Calculated properties

At the HSE06+D3(BJ) level, VF2Cl2 (P2/c) (at 3 GPa) shows a calculated energy gap of 1.90 eV.
According to HSE06, hexagonal BaMg<sub>2</sub>Ag<sub>3</sub> (#191) has a calculated energy gap of 0.00 eV.
According to B3PW91, SrSiO3 (Pm-3m) has a calculated energy gap of 4.90 eV.
According to HSE06, K2Li2TiSe4 (C222) (+0.75% shear strain between [100] and [001]) has a calculated energy gap of 2.70 eV.
At the HSE06 level, tetragonal Zn<sub>4</sub>As<sub>2</sub>IBr (#82) shows a calculated energy gap of 2.16 eV.
According to WC, rhombohedral SnGeSeTe (#160) (under 1.5 GPa) has a calculated energy gap of 0.37 eV.
At the HSE06 level, V2W (Fmmm) shows a calculated energy gap of 0.00 eV.
According to HSEsol, tetragonal Sr<sub>4</sub>BiTe<sub>2</sub>Br (#139) has a calculated energy gap of 1.49 eV.
According to HSE06, tetragonal Hf<sub>2</sub>TiNbGe<sub>2</sub> (#115) has a calculated energy gap of 0.00 eV.
At the RS-DDH level, triclinic MgGa<sub>2</sub>Te<sub>3</sub>Se (#1) shows a calculated energy gap of 2.31 eV.
At the GFN1-xTB (tight binding) level, monoclinic MoSSe (#8) (+2.25% (100) biaxial strain, out-of-plane dimension fixed) (remark: doubtful: it relaxed to a cell whose proportions differ from the given one's by over 8%) shows a calculated energy gap of 0.81 eV. In the lab, MoSSe (P3m1) shows a band gap of 1.96 eV (film, 1 layer, 13 K, scanning tunnelling spectroscopy).
According to rSCAN, rhombohedral CuSnTe<sub>2</sub> (#166) has a calculated energy gap of 0.00 eV.
According to B3PW91, α-CaF<sub>2</sub> (initial structure: fluorite) has a calculated energy gap of 9.72 eV. Measurements on CaF2 (Fm-3m) find a band gap of 12.0 eV.
At the GGA-PBEsol level, rhombohedral Mg<sub>2</sub>ScWS<sub>6</sub> (#146) shows a calculated energy gap of 0.00 eV.
At the MN12-SX level, tetragonal Rb<sub>5</sub>LiSOTe (#99) shows a calculated energy gap of 1.32 eV.
According to GFN1-xTB (tight binding), rhombohedral B<sub>5</sub>P<sub>3</sub>AsSb (#160) (+3.6% shear deformation between [1-100] and [0001]) has a calculated energy gap of 0.76 eV.
According to r²SCAN, ZrNb4 (C2/m) (on the lattice of TiNb4) has a calculated energy gap of 0.00 eV.
According to HSE06, orthorhombic InAlPSb (#25) (under 1.5 GPa) has a calculated energy gap of 0.94 eV.
According to r²SCAN, trigonal GaSb<sub>3</sub>As<sub>4</sub> (#164) (keeping the GaAl<sub>3</sub>As<sub>4</sub> lattice) has a calculated energy gap of 0.00 eV.
According to PBE0-1/3, rhombohedral AgLi<sub>4</sub>NBr<sub>2</sub> (#166) (keeping the NaLi<sub>4</sub>NBr<sub>2</sub> lattice) has a calculated energy gap of 2.85 eV.
According to HSE06, wurtzite MgTe (P63mc) has a calculated energy gap of 3.31 eV. In the lab, MgTe (P63mc) shows a band gap of 3.49 eV (β, wurtzite, direct).
According to HSE06, tetragonal ordered Sn<sub>0.25</sub>Ge<sub>0.75</sub> (#115) (+1% (001) biaxial strain, out-of-plane dimension fixed) has a calculated energy gap of 0.00 eV.
According to GGA-PBEsol, orthorhombic Cu<sub>2</sub>GeSTe<sub>2</sub> (#44) (uniaxial strain ε = -1.5% along [001]) has a calculated energy gap of 0.00 eV.
According to HSE06, cubic Ba<sub>2</sub>TiSnO<sub>6</sub> (#225) has a calculated energy gap of 4.49 eV.
According to HSE06, rhombohedral ordered ScTe<sub>0.5</sub>S<sub>0.5</sub> (#160) (biaxial ε<sub>∥</sub> = +1%, (11-20) plane) has a calculated energy gap of 0.00 eV.
At the HISS level, tetragonal NbTiGe (#139) shows a calculated energy gap of 0.00 eV.
At the HSE06 level, tetragonal Ti<sub>2</sub>AlCu (#123) (keeping the Ti<sub>2</sub>AlAg lattice) shows a calculated energy gap of 0.00 eV.
At the r2SCAN0 level, cubic LiBa<sub>4</sub>B<sub>3</sub>N<sub>6</sub> (#229) shows a calculated energy gap of 4.23 eV.
At the r2SCAN+D4 level, tetragonal BaInAlTe<sub>4</sub> (#125) shows a calculated energy gap of 1.32 eV.
According to r²SCAN, rhombohedral Sc<sub>2</sub>GaAl<sub>2</sub>N<sub>5</sub> (#166) (keeping the Sc<sub>2</sub>InAl<sub>2</sub>N<sub>5</sub> lattice) has a calculated energy gap of 1.12 eV.
According to RS-DDH, rhombohedral NaSrSCl (#160) has a calculated energy gap of 5.24 eV.
According to GGA-PBEsol, trigonal Li<sub>3</sub>AgAu<sub>2</sub>At<sub>6</sub> (#157) has a calculated energy gap of 0.24 eV.